{"formula": "rhombohedral NbSSe", "sg": "No. 160", "xc": "PBE+D3(BJ)", "density [g/cm^3]": 5.736, "mean NN distance [angstrom]": 2.505, "cell parameter a [angstrom]": 3.360, "unit-cell edge length c [angstrom]": 18.12, "average distance from the Nb site to its 6 nearest neighbors [angstrom]": 2.530}
{"formula": "ScIn3N4", "sg": "Pm-3m", "xc": "r²SCAN", "computed E_g [eV]": 0.62}
{"formula": "monoclinic ordered Ge0.25Si0.75O2", "sg": "No. 12", "xc": "LDA", "cell volume per atom [Å3/atom]": 8.1}
{"formula": "tetragonal Mg2CdZnO4", "sg": "No. 123", "case": "+3% biaxial (001) strain at constant perpendicular cell length", "xc": "GGA-PBEsol", "mean NN distance [angstrom]": 2.201, "d_min(Mg–first shell) [angstrom]": 2.201, "longest Mg bond length in the first coordination shell [angstrom]": 2.266}
{"formula": "hexagonal close-packed Zn", "xc": "GGA-PBE", "remark": "doubtful", "Fermi velocity averaged over the Fermi surface [10⁵ m/s]": 14.50}
{"formula": "hexagonal GeC7", "sg": "No. 187", "xc": "PBE+D3", "DOS within ~0.2 eV of E_F [states/eV per atom]": 0.052}
{"formula": "trigonal TiWCN", "sg": "No. 143", "xc": "GGA-PBE", "DOS within ~0.4 eV of E_F [states/eV per atom]": 0.356}
{"formula": "trigonal CoCuIn", "sg": "No. 156", "xc": "SevenNet-l3i5 (machine-learned potential)", "E_form [eV atom⁻¹]": 0.14}
{"formula": "tetragonal Al2AsBi", "sg": "No. 115", "xc": "GGA-PBE", "E_form [eV atom⁻¹]": -0.15}
{"formula": "tetragonal NbSe2F", "sg": "No. 123", "xc": "GGA-PBE", "remark": "doubtful: it includes the strain energy of another functional's geometry", "energy relative to the Amm2 phase [meV atom⁻¹]": -7.60}
{"formula": "GeSiO4", "sg": "F-43m", "xc": "SevenNet-0+D3(BJ) (machine-learned potential)", "E_form [eV atom⁻¹]": -2.17}
{"formula": "orthorhombic Er3Co3Hg", "sg": "No. 63", "xc": "GGA-PBE", "E_form [eV atom⁻¹]": -0.27}
{"formula": "hexagonal CdS", "sg": "No. 186", "xc": "MACE-MPA-0 (machine-learned potential)", "cell volume per atom [Å3/atom]": 26.3, "measured": "CdS (F-43m): volume 24.81 Å³/atom (diffraction)"}
{"formula": "InGa2Sb3Te9", "case": "sheet", "xc": "LDA", "remark": "doubtful", "vacuum work function [eV]": 5.17}
{"formula": "tetragonal LiInO2", "sg": "No. 123", "case": "under 5 GPa pressure", "xc": "LDA", "DOS within ~0.2 eV of E_F [states/eV per atom]": 0.081}
{"formula": "orthorhombic CuGeAlAs2", "sg": "No. 47", "xc": "GGA-PBE", "remark": "doubtful", "DOS at E_F [states/eV per atom]": 0.431}